LaBi5Al2O12 [Cm, #8]; r2SCAN; volume: 15.1 Å³/atom
hexagonal cadmium(II) telluride; PBE; calculated smallest direct gap: 0.646 eV; vs experiment: CdTe (P63mc): band gap 1.47 eV (film, UV-Vis absorption)
ordered KBr0.5I0.5 [P4/mmm, #123]; RPBE; volume: 40.8 Å³/atom
NaLiMn3O6 [C2, #5], +3% uniaxial strain along [100]; PBEsol; largest spin moment on one atom: 3.514 μB; energy relative to the unstrained cell: 3.231 meV/atom; uniaxial stress, positive in tension: 3.557 GPa
Hf2TiCN2 [I4mm], -0.5% biaxial strain in the (001) plane; PBEsol; strain normal to the (001) plane: 0.197 %
KScHf2O6 [P4/mmm, #123]; LDA; calculated band gap: 1.71 eV
GaAlSe3 [R-3c, #167]; PBE (remark: doubtful: it includes the strain energy of another functional's geometry); formation energy: -0.50 eV/atom
Sr2MoCrO6 [P4/mmm], +2% biaxial strain in the (001) plane, other dimensions held; LDA (remark: not the ground state; doubtful); energy relative to the unstrained cell: 12.15 meV/atom
rock-salt ZnO [Fm-3m]; SevenNet-l3i5 (machine-learned potential); energy relative to the zinc blende structure: 136.8 meV/atom
Mg2CdSe2S [Cmc21, #36]; optB88-vdW (remark: doubtful: it includes the strain energy of another functional's geometry); formation energy: -1.18 eV/atom
KNaPbN2 [P-4m2]; PBEsol (remark: doubtful); density of states within about 0.2 eV of the Fermi level: 0.140 states/eV per atom
Sn2CSi5 [Cmm2, #35], -3% uniaxial strain along [100]; WC; calculated band gap: 0.00 eV
ordered Bi2Se0.75Te0.25 [P3m1, #156]; rVV10; formation energy: -0.14 eV/atom
low clinoenstatite magnesium metasilicate, +1.6% biaxial strain in the (010) plane; rigid-ion Morse (force field); volume: 11.0 Å³/atom; vs experiment: unstrained MgSiO3 (P21/c): volume 10.39 Å³/atom (diffraction)
rock-salt ScS [Fm-3m]; r2SCAN+rVV10; density of states within about 0.2 eV of the Fermi level: 0.489 states/eV per atom; mean Fermi velocity: 7.839 10⁵ m/s
Cd5ZnTe6 [P3m1]; PBE0@PBE; calculated band gap: 2.28 eV
ordered ZnS0.5Te0.5 [P3m1, #156]; Stillinger-Weber (force field); shear modulus (Hill average): 34.84 GPa; Young's modulus (Hill average): 93.43 GPa; elastic constant C11: 176.0 GPa; elastic constant C12: 89.83 GPa; elastic constant C13: 63.78 GPa; elastic constant C33: 120.0 GPa
ordered W0.5Mo0.5N [P-3m1, #164]; r2SCAN; density of states within about 0.2 eV of the Fermi level: 0.415 states/eV per atom; mean Fermi velocity: 7.710 10⁵ m/s
AgSb2Au [Cmmm]; LDA; density of states within about 0.2 eV of the Fermi level: 0.387 states/eV per atom; mean Fermi velocity: 12.31 10⁵ m/s
PbSiGe2 [P3m1, #156], +1.5% biaxial strain in the (0001) plane, other dimensions held; LDA (remark: doubtful: it includes the strain energy of another functional's geometry); energy relative to the unstrained cell: 21.32 meV/atom
ZrTi3Si4 [Cc], -0.75% biaxial strain in the (001) plane; PBE; density of states within about 0.4 eV of the Fermi level: 0.400 states/eV per atom; energy relative to the unstrained cell: 1.767 meV/atom; mean in-plane stress, positive in tension: -2.416 GPa
HfTaNbN3 [Cm]; PBE; lattice constant a: 12.27 Å; lattice constant b: 3.029 Å; lattice constant c: 7.644 Å; density: 12.40 g/cm³; mean distance to the nearest neighbour: 2.207 Å; β of the conventional cell: 111.3 °
TaMnGe4 [C2/m, #12], +2.4% uniaxial strain along [010]; PBE; density of states within about 0.2 eV of the Fermi level: 0.393 states/eV per atom; spin polarisation near the Fermi level: 9.74 %; largest spin moment on one atom: 1.609 μB
LiAg2Ge [Fm-3m, #225], on the lattice of LiAg2In; MACE-MPA-0 (machine-learned potential) (remark: without LO-TO splitting); highest zone-center phonon frequency: 264 cm-1